DFT results

Mg₂PtO₄ in Imma | r2SCAN meta-GGA | volume: 11 Å³/atom
tetragonal perovskite BaTiO₃ | HSE06 hybrid DFT | volume: 13 Å³/atom; vs experiment: volume = 12.85 Å³/atom (diffraction)
SrSnP in P4/nmm | optB86b-vdW | volume: 28 Å³/atom
KGa₅Sn₈O₁₆ in I4̄ | r2SCAN meta-GGA | volume: 22 Å³/atom
MnF₂ in Fm3̄m | r2SCAN meta-GGA | volume: 11 Å³/atom; vs experiment: MnF2 (P42/mnm): volume = 13.11 Å³/atom (diffraction)
CsCo₂NbSe₆ in C2 | r2SCAN meta-GGA | volume: 28 Å³/atom
LiMnSb in P4/nmm | r2SCAN meta-GGA | volume: 21 Å³/atom
Cs₂K₂CdP₂ in R3̄m | r2SCAN+rVV10 | volume: 40 Å³/atom
YCoGe₂ in Cmcm | r2SCAN meta-GGA | volume: 18 Å³/atom
Sc₂PtZn in Fm3̄m | GGA-PBEsol | volume: 18 Å³/atom
αII-VO(PO₄) | r2SCAN+rVV10 | volume: 11 Å³/atom; vs experiment: VO(PO4) (Pnma): volume = 11.87 Å³/atom (diffraction)
Pr₂ONI in I4̄m2 | r2SCAN meta-GGA | volume: 24 Å³/atom
FeAlO₂(OH)₂ in Pm | r2SCAN+rVV10 | volume: 8 Å³/atom
Lu(BF₄)F₂ in Pca2₁ | r2SCAN meta-GGA | volume: 13 Å³/atom
Ge₂As₂SeCl₄ in Imm2 | r2SCAN+D4 | volume: 29 Å³/atom
Sr₂Bi₂ICl in P4/nmm | rev-vdW-DF2 | volume: 33 Å³/atom